First-principles data

At the PBEsol level, orthorhombic Co2TaTiSi2 [Amm2] shows a θ_D from elastic constants of 299.0 K.
At the PBEsol level, orthorhombic AlMoO4 [Cmmm] shows a heat of formation of -2.43 eV/atom.
At the PBEsol level, orthorhombic AgCsSiC [Ama2] shows a volume of 35.4 Å^3/atom.
At the HSE06 level, tetragonal SnGaMg5 [P4/mmm] shows a volume of 22.2 Å^3/atom.
At the PBEsol level, La6Sn3O2 [I4/mmm] shows a bulk elastic modulus of 64 GPa.
According to HSE06, tetragonal Mn3VNb2 [P4/mmm] ((110)-plane biaxial strain: +3%) has an electronic DOS in a window of about ±0.2 eV centered on the Fermi energy of 0.226 states/eV per atom, a strain energy of 31.57 meV per atom and a direction-averaged in-plane stress σ_ip (positive for tension) of 11.90 GPa.
According to r2SCAN+D3(BJ), InGaBi2S2 [Cm] (+1.12% shear strain between [001] and [010]) (remark: without LO-TO splitting) has a highest phonon wavenumber at q = 0 (without LO–TO splitting) of 293 1/cm.
According to PBEsol+DMFT, MnFePt2Ni4 [C222] has a long-time d-shell moment in the paramagnet (maximum over sites) of 3.640 Bohr magnetons and a maximum equal-time d-shell moment of 3.789 Bohr magnetons.
At the HSE06 level, L12 Pt3Ti shows a volume of 14.9 Å^3/atom. In the lab, it shows a volume of 14.80 Å³/atom (diffraction).
According to SevenNet-l3i5 (machine-learned potential), tetragonal Pt4BP [P4/mmm] has a heat of formation of -0.20 eV/atom.
According to r²SCAN, monoclinic Pb3S2BrCl [Cm] has a calculated band gap of 1.80 eV.
At the r²SCAN level, rhombohedral ordered CsTa0.5Nb0.5O3 [R3m] shows a volume of 15.1 Å^3/atom.
According to PBEsol, orthorhombic InAu3 [Pmmn] (at p = 6 GPa) has an electronic DOS in a window of about ±0.2 eV centered on the Fermi energy of 0.293 states/eV per atom.
At the r²SCAN level, tetragonal Y2AgAsTe2 [I-4m2] (lattice fixed to that of AgIn2AsTe2) shows a nearest-neighbor distance averaged over all atoms of 2.703 angstrom and a mean bond length between the Y site and its 4 nearest neighbours of 2.786 angstrom.
According to PBEsol, Ti4Pt4Sn3Si [Pmm2] has a lowest q = 0 optical phonon frequency ν_opt (minus sign if imaginary) of 75.77 1/cm.
According to LDA, SnGe [P-6m2] has a volume of 27.4 Å^3/atom.
According to GW (G₀W₀@r2SCAN), Ti2Si3C5 [P3m1] (on the lattice of W2Si3C5) has a calculated band gap of 0.99 eV.
According to r²SCAN, La2WN4 [Fddd] has a CBM effective mass of 0.44 m₀.
According to PBEsol, rhombohedral SnSrF6 [R-3] has a Hill-averaged shear modulus G_H of 9.26 GPa, a VRH-averaged elastic modulus E of 18.09 GPa, an elastic constant C11 of 17.97 GPa, an elastic constant C12 of -8.41 GPa and an elastic constant C13 of 4.87 GPa.
At the rMS-RPBEl level, V10CuAg [C2/m] (remark: doubtful: it includes the strain energy of another functional's geometry) shows a mixing enthalpy with respect to Cmmm V5Ag and Cmmm V5Cu of 6.533 meV per atom.
According to LDA, monoclinic ordered InSbSe0.5S0.5Te2 [Cm] has a heat of formation of -0.29 eV/atom.
According to AM05, monoclinic InSbS [P21/m] has a CBM effective mass of 0.15 m₀.
At the PET-OMat-S (machine-learned potential) level, cubic SnGaFe [F-43m] (remark: not the ground state) shows a longitudinal sound speed in the polycrystalline material of 3.345 km s⁻¹, a polycrystalline transverse sound velocity of 1.863 km s⁻¹ and a θ_D from elastic constants of 234.9 K.
At the PBEsol level, tetragonal Mg4RbP3 [P4/mmm] (remark: without LO-TO splitting) shows a highest phonon wavenumber at q = 0 (without LO–TO splitting) of 358 1/cm.